{"formula": "Al2NiCo", "sg": "Fm-3m", "xc": "r²SCAN", "largest atomic moment [μB]": 1.07, "magnetisation [T]": 0.30, "size of the spin polarisation at Fermi level [%]": 43, "lead of parallel spins over the best other order [meV per magnetic atom]": 43}
{"formula": "RuFeRa2O6", "sg": "R3m", "xc": "r2SCAN+U", "density [g/cm³]": 8.65, "energy above competing phases [meV/atom]": 40}
{"formula": "Au2WSe4", "sg": "I-42m", "xc": "HSE06+D3", "volume [Å³/atom]": 24.4}
{"formula": "Mn4Cu5O8", "sg": "C2/m", "xc": "r²SCAN", "volume [Å³/atom]": 12.8}
{"formula": "Ni5Co2Si", "sg": "I4/mmm", "case": "double counting: fixed, kelvin: 600", "xc": "PBEsol+DMFT at 600 K with a fixed double counting, paramagnetic", "paramagnet's gap by DMFT [eV]": 0.0, "mass enhancement by DMFT": 2.3, "electronic heat capacity coefficient γ by DMFT, per formula unit [mJ/(mol K²)]": 104.8, "paramagnet's largest lasting local moment along one axis by DMFT [μB]": 1.1, "largest instantaneous local moment along one axis by DMFT [μB]": 1.69}
{"formula": "antifluorite sodium selenide", "sg": "Fm-3m", "xc": "DD-r2SCANH with spin-orbit coupling", "excess of the least direct gap over the band gap by DD-r2SCANH [eV]": 0.00}
{"formula": "Li5PbSn", "sg": "R3m", "xc": "r²SCAN", "volume [Å³/atom]": 18.6}
{"formula": "Cs3Co2Cl7O4", "sg": "Cmm2", "xc": "r2SCAN+U+rVV10", "formation energy [eV/atom]": -1.30}
{"formula": "MnGe (manganese monogermanide)", "sg": "P4/mmm", "measured": "MnGe (B20 cubic, P213): ordered moment 1.83 μB (for Mn, 10 K, neutron powder diffraction); MnGe (B20, P213): saturation moment per atom 0.95 μB (in a saturating field, 5 K, approximate; field-induced technical saturation above about 13 T, helimagnet, magnetization curves)", "xc": "r²SCAN", "largest atomic moment [μB]": 3.80, "magnetisation [T]": 0.00, "size of the spin polarisation at Fermi level [%]": 0.0, "lead of parallel spins over the best other order [meV per magnetic atom]": -146.7}
{"formula": "Gd2Ru3Os2Ga9", "sg": "I4/mmm", "xc": "r²SCAN", "largest atomic moment [μB]": 7.06, "magnetisation [T]": 0.00, "size of the spin polarisation at Fermi level [%]": 0.0, "lead of parallel spins over the best other order [meV per magnetic atom]": -9.6}
{"formula": "Ba2BC2N2(CN)", "sg": "Cm", "xc": "r²SCAN", "formation energy [eV/atom]": -0.43}
{"formula": "CoZrGeO", "sg": "P4/nmm", "xc": "r²SCAN", "shear modulus [GPa]": 77, "Young's modulus [GPa]": 200}